DFT results

| crystal | space group | case | theory | remark | result | observed |
|---|---|---|---|---|---|---|
| MoWSe4 | No. 187 | - | rev-vdW-DF2 | without LO-TO splitting | highest optical phonon frequency at Γ 343 1/cm | - |
| delafossite copper aluminum dioxide | No. 166 | - | PBEsol | - | lowest optical phonon frequency at Γ (imaginary shown as negative) 152.2 1/cm; direction-averaged optical dielectric constant 5.653; polarization-averaged long-wavelength refractive index 2.378; linear birefringence (e-ray index minus o-ray index) -0.348 | electronic permittivity 3.6 (single crystal, along c, refractive index from interference fringes) |
| AlGa2N3 | No. 186 | - | HSE06@PBE | - | calculated direct band gap 3.593 eV | AlGa2N3 (alloy, P63mc): band gap 4.09 eV (film, photoluminescence peak) |
| Sn5MgO6 | No. 8 | uniaxial strain ∥ [010]: +0.8% | r2SCAN | doubtful | effective mass of electrons 0.38 m_e | - |